Ba3B2As4 in P212121
functional: PBEsol
calculated band gap: 1.33 eV

CsMnI3 in P63/mmc, +2% biaxial strain in the (0001) plane
functional: LDA
calculated band gap: 1.95 eV

Cs2YAgF6 (cesium yttrium silver fluoride) in Fm-3m, +3% isotropic strain within the (110) plane
functional: AM05
calculated band gap: 3.28 eV

MgCaPI in R3m
functional: LDA
calculated band gap: 1.72 eV

LaYO3 (lanthanum yttrium oxide) in P3m1
functional: HSE06
calculated band gap: 5.50 eV

Zr2CN in Pm
functional: r2SCAN
calculated band gap: 0.00 eV

ferroelectric TaLiO3
functional: GW (G₀W₀@PBEsol)
calculated band gap: 5.33 eV
experiment: band gap = 4.5 eV (UV absorption edge)

Al3P2As in P3m1, +0.75% isotropic strain within the (10-10) plane
functional: HSE06@PBE
calculated band gap: 1.94 eV

Mo3Ti3C2P4 in P-3m1
functional: PBEsol
calculated band gap: 0.00 eV

Ge2SSe in R-3m, at 1 GPa
functional: HSE06
remark: doubtful: the step to a band edge, which was taken from another method's bands, may not hold here
calculated band gap: 0.00 eV
experiment: Ge2SSe (alloy, Pnma) at ambient pressure: band gap = 1.38 eV (polarised absorption and photoreflectance)

AlGa3N2P2 in Cmm2, +1.2% isotropic strain within the (001) plane
functional: HSE06+D3(BJ)
calculated band gap: 0.49 eV

ScGaO3 (scandium gallium oxide) in C2/m
functional: PBEsol
calculated band gap: 3.46 eV

Mn3IrN (manganese iridium nitride) in Pm-3m, +1% isotropic strain within the (001) plane
functional: PBEsol
remark: doubtful
calculated band gap: 0.00 eV

Cu2CdSnO4 (copper cadmium tin oxide) in C2/m, (001)-plane biaxial strain: +1.5%, cell clamped out of plane
functional: LDA+U
remark: doubtful: the gap is so narrow that the bands may be crossed or inverted
calculated band gap: 0.13 eV

Ge5Si9 in C2, -0.8% biaxial strain in the (001) plane
functional: r2SCAN
calculated band gap: 0.66 eV

SnSe2 (tin selenide) in P63mc, fixed SnS2 cell
functional: r2SCAN
calculated band gap: 0.42 eV
experiment: unstrained SnSe2 (P-3m1): band gap = 1.31 eV (indirect absorption edge at 5-300 K)